DFT-r2SCAN predicts that SrCaPt$_{3}$Zn (R3m) has a volume of 19.1 Å³ per atom. SevenNet-l3i5 (machine-learned potential) gives LiMgGaO$_{3}$ (Imm2) a volume of 9.2 Å³ per atom. SevenNet-l3i5 (machine-learned potential) gives CsKBe$_{2}$Br$_{6}$ (Cm) (+1.5% biaxial strain in the (100) plane) a volume of 36.1 Å³ per atom. DFT-HSE06 predicts that Cs2PdSe2 (Immm) has a volume of 32.8 Å³ per atom. r2SCAN+D4 gives Ga$_{3}$AlNSb$_{2}$As (Pm) a volume of 21.5 Å³ per atom. r2SCAN+rVV10 predicts that CaPbCdO2Br2 (Cm) has a volume of 21.6 Å³ per atom. DFT (LDA) predicts that NaCa$_{2}$PO (P4/mmm) has a volume of 17.9 Å³ per atom. When ScAlO3 (Pnma) is measured, the volume is 9.30 Å³/atom (283 K, diffraction). DFT-r2SCAN predicts that ScAlO$_{3}$ (scandium aluminate) (P2$_{1}$/m) has a volume of 11.9 Å³ per atom. DFT (LDA) predicts that MgScTiCSn (Pmmm) (+0.75% uniaxial strain along [010]) has a volume of 16.2 Å³ per atom. LAK gives SrScRu$_{2}$Ge$_{2}$ (P4mm) a volume of 21.7 Å³ per atom. In experiments on MoP (P-6m2), the volume is 14.35 Å³/atom (diffraction). rev-vdW-DF2 predicts that hexagonal molybdenum phosphide has a volume of 14.4 Å³ per atom. PBE0 gives CaCdAl8O14 (C2) a volume of 12.3 Å³ per atom. DFT-PBEsol gives NiAs-type scandium monotelluride (+3% uniaxial strain along [11-20]) a volume of 24.8 Å³ per atom. SevenNet-l3i5 (machine-learned potential) predicts that CaS3 (Aea2) (remark: doubtful: it relaxed to a cell whose proportions differ from the given one's by over 8%) has a volume of 23.0 Å³ per atom. As measured, LiO2Cl (P42/ncm) at ambient pressure has a volume of 14.35 Å³/atom (293 K, diffraction). r2SCAN+D3(BJ) gives LiO$_{2}$Cl (Cmcm) (at 3 GPa) a volume of 12.3 Å³ per atom. optPBE-vdW gives PbTi2O5 (C2) a volume of 12.8 Å³ per atom. DFT-r2SCAN gives Mg$_{5}$ZnO$_{6}$ (P-6m2) (+1% biaxial strain in the (11-20) plane) a volume of 11.1 Å³ per atom. Measurements on unstrained Ba3Lu4O9 (R3) find a volume of 16.24 Å³/atom (diffraction). DFT-PBEsol gives Ba$_{3}$Lu$_{4}$O$_{9}$ (R3) (-1.2% biaxial strain in the (10-10) plane) a volume of 15.6 Å³ per atom. rVV10 gives HfZrTiTe$_{6}$ (R3) a volume of 30.3 Å³ per atom. vdW-DF3-opt2 predicts that BeZn4SeTe4 (Imm2) has a volume of 26.1 Å³ per atom. DFT-r2SCAN predicts that Ni$_{2}$AuGa (P4/mmm) has a volume of 12.9 Å³ per atom. DFT (LDA) predicts that Zr3STe5 (P3m1) has a volume of 26.3 Å³ per atom. DFT-r2SCAN gives MoNi (Pmma) a volume of 12.9 Å³ per atom. DFT-PBEsol predicts that Pb$_{4}$GeTe$_{5}$ (I4/mmm) has a volume of 32.0 Å³ per atom. r2SCAN+D4 predicts that Cu3AsSe2S2 (Cmm2) has a volume of 19.5 Å³ per atom. PET-OMat-S (machine-learned potential) predicts that YIn4P5 (I-4m2) has a volume of 27.4 Å³ per atom. r2SCAN+D3(BJ) gives ScSeCl (P6$_{3}$mc) a volume of 24.8 Å³ per atom. DFT-PBEsol predicts that NaLaHf2O6 (R3) has a volume of 13.2 Å³ per atom. vdW-DF2 gives V$_{2}$MoRu (P4/mmm) a volume of 14.8 Å³ per atom. In the lab, HfCo2Sn (Fm-3m) shows a volume of 15.03 Å³/atom (diffraction). vdW-DF-cx gives L21 HfCo$_{2}$Sn a volume of 15.0 Å³ per atom. DFT (LDA) gives BaSbAsBi (Cm) a volume of 32.0 Å³ per atom. DFT-PBEsol gives Cs$_{2}$Ga$_{2}$Bi$_{2}$O (C2/m) a volume of 31.1 Å³ per atom.